Computed values

compound	symmetry	case	experiment	theory	remark	result
C1 N2 Nb2 Ta1 (001)	Immm, no. 71	14.0 Å film	-	PBEsol	-	surface energy σ 2.00 J m-2
Mg1 O1 (001)	Fm-3m, no. 225	8.5 Å film	Mg1 O1 (Fm-3m): electron affinity = 1 eV	vdW-DF	-	electron affinity χ 1.49 eV
Co2 Fe1	P-3m1, no. 164	-	-	PBEsol	-	average electron speed at the Fermi level 3.088 10⁵ m/s; largest single-site spin moment (m_max) 2.361 μB
Ru	-	(111) slab, about 11 Å thick, with Cu for the outermost Ru	-	PBEsol	-	electronic DOS in a window of about ±0.2 eV centered on the Fermi energy 0.921 states/eV per atom
Ge1 Mn4 Si3	R3, no. 146	-	-	r2SCAN	-	electronic DOS in a window of about ±0.4 eV centered on the Fermi energy 0.377 states/eV per atom; near-E_F spin polarization -31.60 %; largest single-site spin moment (m_max) 2.280 μB
Pb3 Se2 Te1	Immm, no. 71	point defect Se_Pb× (site 1 of 2), 30-atom cell, from the pure elements	-	WC	doubtful: it includes the strain energy of another functional's geometry	E_form 2.01 eV
Ti	Fm-3m	(111) surface, 14.2 Å film	Ti (phase not stated): mean surface energy = 1.7 J/m² (high temperature, printed temperature unit doubtful)	LDA	doubtful: it includes the strain energy of another functional's geometry	surface energy σ 2.04 J m-2
alpha-SnS	Pnma	-	band gap = 1.1 eV	HSE06@PBE	-	theoretical largest energy gap near the Fermi level 1.345 eV; theoretical HOMO-LUMO energy gap ΔE_HL 1.345 eV
S3 Sb4 Se3	P2/m, no. 10	free-standing 2D crystal, 2 layers	-	PBE+D3(BJ)	-	electron affinity χ 5.00 eV
S1 Se1 Zr1	C2/m, no. 12	-	-	PBE+D3(BJ)	-	cell parameter a 13.35 Å; cell length b 3.689 Å; cell length c 6.376 Å; β (conventional cell) 117.7 °
CdI2-type HfS2	-	free-standing 2D crystal, 3 layers	-	rev-vdW-DF2	-	IP 6.60 eV
Cr4 Hf1 N6 Ta1	P3m1, no. 156	-	-	PBE	not the ground state	electronic DOS in a window of about ±0.4 eV centered on the Fermi energy 0.538 states/eV per atom; near-E_F spin polarization 29.70 %; largest single-site spin moment (m_max) 1.718 μB
C1 Ge2 Si1 (11-20)	P3m1, no. 156	3.5 Å film	-	r2SCAN+rVV10	-	IP 4.59 eV
t-Te	-	-	volume = 33.94 Å³/atom (diffraction)	SevenNet-l3i5 (machine-learned potential)	-	atomic volume 35.4 Å³/atom
Al1 As3 Ga1 In1 (10-10)	P63mc, no. 186	10.6 Å film	-	r2SCAN	-	electron affinity χ 3.91 eV
TaS2	R-3m	sheet, 1 layer	-	PBE+D3(BJ)	-	mean nearest-neighbor separation 2.472 Å; z_max − z_min of the atomic positions 3.087 Å; cell parameter a 3.345 Å
Ni3Sn	Pmmn	(100) surface, 6.3 Å film	-	r2SCAN	-	surface energy σ 1.59 J m-2
Al2 As4 In3 P1 (11-20)	R3m, no. 160	6.3 Å film	-	PBE	-	electron affinity χ 4.63 eV
P4 Sr3	P1, no. 1	point defect v_P× (8-fold site), 28-atom cell, P-rich	-	PBEsol	-	E_form 1.79 eV
Fe3 Ni2	P4/mmm, no. 123	-	Fe0.6Ni0.4 (alloy, Fm-3m): ordered moment = 2.44 μB (polycrystal, for Fe, 298 K, disordered, neutron scattering)	r2SCAN	-	electronic DOS in a window of about ±0.4 eV centered on the Fermi energy 0.645 states/eV per atom; near-E_F spin polarization -56.41 %; largest single-site spin moment (m_max) 2.908 μB
Co1 In2 N2 Ti5	I4/mmm, no. 139	-	-	LDA	not the ground state	electronic DOS in a window of about ±0.4 eV centered on the Fermi energy 1.022 states/eV per atom; largest single-site spin moment (m_max) 0.000 μB
Cd1 O3 Sn1	-	(0001) slab, about 15 Å thick (on the ordered crystal's own axes), with Mg for the outermost Cd	-	WC	-	IP 6.19 eV
Al2 Ga1 N3	Cm, no. 8	-	Al2 Ga1 N3 (alloy, P63mc): band gap = 4.87 eV (film, optical transmittance and reflectance)	PBEsol	-	theoretical largest energy gap near the Fermi level 3.162 eV; theoretical HOMO-LUMO energy gap ΔE_HL 3.162 eV
Mo1 Ta1	Cmmm, no. 65	-	-	r2SCAN	-	electronic DOS in a window of about ±0.4 eV centered on the Fermi energy 0.679 states/eV per atom
C1 N2 Nb1 Ti2 (10-10)	P-3m1, no. 164	10.6 Å film	-	PBEsol	-	electronic DOS in a window of about ±0.2 eV centered on the Fermi energy 0.428 states/eV per atom
I3 Y1	R-3, no. 148	-	formation enthalpy = -598 kJ/mol (298 K)	r2SCAN	doubtful: it includes the strain energy of another functional's geometry	formation enthalpy -1.84 eV/atom
N4 Th1 Y3	Pm-3m, no. 221	-	-	PET-MAD-S 1.6 (machine-learned potential)	-	incompressibility 146 GPa
O2 Zr1	P42/nmc, no. 137	point defect v_Zr×, 24-atom cell	-	PBE0	-	theoretical HOMO-LUMO energy gap ΔE_HL 2.868 eV; total spin moment per cell 4 μB; largest single-site spin moment (m_max) 0.692 μB
rocksalt HfN	-	point defect N_i×, 32-atom cell, N-rich	-	optB88-vdW	doubtful: it includes the strain energy of another functional's geometry	E_form 2.16 eV
ZrGe3O8	Pmmm	neutral Ge vacancy (site 3 of 3), 36-atom cell	-	PBEsol	-	total spin moment per cell 3.921 μB; largest single-site spin moment (m_max) 0.618 μB
Pt1 S4 Se4 Sn1 V2	-	free-standing 2D crystal	-	PBE	-	magnetic moment 0.17 μB/atom
Bi2 Mn1 S2 Te2	R3m, no. 160	free-standing 2D crystal, 1 layer	-	LDA	-	magnetic moment 0.71 μB/atom